Calculated properties

We ran r2SCAN meta-GGA on Fe6BC (Pmc21) and found that its mean net atomic charge of Fe from Bader analysis is 0.36 e, its mean net atomic charge of B from Bader analysis is -0.83 e and its mean net atomic charge of C from Bader analysis is -1.35 e. When UPtAl (P-62m) is calculated with r2SCAN meta-GGA, the computed fundamental gap including spin–orbit effects is 0.00 eV. In the lab, it shows a band gap of 0 eV (a metal, no gap). We ran r2SCAN+U on BaFe4Sb2O12 (I4/m) and found that its ⟨V$_{Bader}$⟩(Ba) is 26.6 Å3, its ⟨V$_{Bader}$⟩(Fe) is 7.6 Å3, its ⟨V$_{Bader}$⟩(Sb) is 9.0 Å3 and its ⟨V$_{Bader}$⟩(O) is 13.5 Å3. When rhombohedral K$_{3}$NaOsO$_{6}$ (potassium sodium osmium oxide) (No. 167) is calculated with HSE06 hybrid DFT, the computed band-gap energy is 2.63 eV.